Computed values

Q: What does SevenNet-0 (machine-learned potential) give for Na2O (Pn-3m) (on the lattice of Ag2O) (remark: without LO-TO splitting)?
A: The top zone-centre optical mode is 536 cm^-1.

Task: estimate the MACE-MPA-0+D3(BJ) (machine-learned potential) result for TlGaS2 (P3m1) (remark: without LO-TO splitting).
Answer: top zone-centre optical mode 311 cm^-1

Task: estimate the PBE+D3(BJ) result for ordered GaSe0.75S0.25 (P3m1) (under biaxial strain of -3.6% in the (0001) plane, other dimensions fixed) (remark: without LO-TO splitting).
Answer: top zone-centre optical mode 348 cm^-1
Experimentally, unstrained GaSe0.75S0.25 (alloy, P-6m2) has a highest zone-centre phonon of 324.9 cm⁻¹ (300 K, Raman scattering).

Q: What does SevenNet-l3i5 (machine-learned potential) give for SnPbCs2I6 (P4/m) (remark: without LO-TO splitting)?
A: The top zone-centre optical mode is 102 cm^-1.

Task: estimate the GGA-PBEsol result for Al3Ga3As5Sb (P3m1) (+1% (0001) biaxial strain) (remark: without LO-TO splitting).
Answer: top zone-centre optical mode 366 cm^-1

Task: estimate the GGA-PBEsol result for Cr3Si-type V3As (remark: without LO-TO splitting).
Answer: top zone-centre optical mode 298 cm^-1

Task: estimate the PET-OMat-S (machine-learned potential) result for Ti2CoSi (F-43m) (remark: without LO-TO splitting).
Answer: top zone-centre optical mode 327 cm^-1

Task: estimate the RPBE result for ReNiBi (F-43m) (remark: doubtful: differences from other cells or methods may come from unequal k-meshes, smearings or other settings; without LO-TO splitting).
Answer: top zone-centre optical mode 201 cm^-1

Task: estimate the GGA-PBEsol result for Al5As4Sb (I-4m2) (-1% biaxial strain in the (001) plane) (remark: without LO-TO splitting).
Answer: top zone-centre optical mode 380 cm^-1

Task: estimate the EAM (force field) result for Cu5Pt (P2/m) (remark: without LO-TO splitting).
Answer: top zone-centre optical mode 278 cm^-1

Q: What does SevenNet-0 (machine-learned potential) give for ordered W0.125Mo0.875N (P2/m) (remark: without LO-TO splitting)?
A: The top zone-centre optical mode is 670 cm^-1.

Q: What does PET-OMat-S (machine-learned potential) give for In4TiAlAs5P (Cm) (remark: without LO-TO splitting)?
A: The top zone-centre optical mode is 314 cm^-1.

Q: What does GFN1-xTB (tight binding) give for CuPt-type In0.5Ga0.5P (at 1.5 GPa) (remark: without LO-TO splitting)?
A: The top zone-centre optical mode is 354 cm^-1.
Measurements on In0.5Ga0.5P (alloy, F-43m) at ambient pressure find a highest zone-centre phonon of 372 cm⁻¹ (infrared transmission).

Q: What does GGA-PBEsol give for Ge3C (P-4m2) (remark: without LO-TO splitting)?
A: The top zone-centre optical mode is 582 cm^-1.

Task: estimate the MACE-MPA-0 (machine-learned potential) result for SrCeO3 (P3m1) (remark: without LO-TO splitting).
Answer: top zone-centre optical mode 492 cm^-1

Task: estimate the MACE-MPA-0 (machine-learned potential) result for Ba3ZrHf2O9 (P4/mmm) (remark: without LO-TO splitting).
Answer: top zone-centre optical mode 736 cm^-1

Task: estimate the PET-MAD-S 1.6 (machine-learned potential) result for lead zirconate (PbZrO3) (Amm2) (remark: without LO-TO splitting).
Answer: top zone-centre optical mode 557 cm^-1

Q: What does PET-OMat-S+D3(BJ) (machine-learned potential) give for GaBiSeTe2 (R3m) (remark: without LO-TO splitting)?
A: The top zone-centre optical mode is 167 cm^-1.

Task: estimate the PET-OMat-S+D3(BJ) (machine-learned potential) result for cubic diamond (carbon) (under biaxial strain of +3% in the (110) plane, other dimensions fixed) (remark: without LO-TO splitting).
Answer: top zone-centre optical mode 1249 cm^-1
In experiments on unstrained C (diamond, Fd-3m), the highest zone-centre phonon is 1332 cm⁻¹ (single crystal, Raman).

Q: What does PBE+D3(BJ) give for MoSSe (P-6m2) (sheared by +2.25% between the [11-20] and [1-100] axes) (remark: without LO-TO splitting)?
A: The top zone-centre optical mode is 455 cm^-1.
As measured, MoSSe (Janus 2H-type monolayer, P3m1) has a highest zone-centre phonon of 441 cm⁻¹ (monolayer, 298 K, Raman).

Q: What does GGA-PBEsol give for ZnNaP (P4/nmm) (+3% axial strain along [001] at fixed cross-section) (remark: without LO-TO splitting)?
A: The top zone-centre optical mode is 286 cm^-1.

Q: What does PET-OMat-S (machine-learned potential) give for GeBi2Se2Te2 (I-4m2) (remark: without LO-TO splitting)?
A: The top zone-centre optical mode is 140 cm^-1.

Task: estimate the GGA-PBEsol result for ordered ZnSe0.5Te0.5 (R3m) (+1% (0001) biaxial strain) (remark: without LO-TO splitting).
Answer: top zone-centre optical mode 211 cm^-1

Q: What does PBE+D3(BJ) give for hexagonal mercuric oxide (remark: without LO-TO splitting)?
A: The top zone-centre optical mode is 552 cm^-1.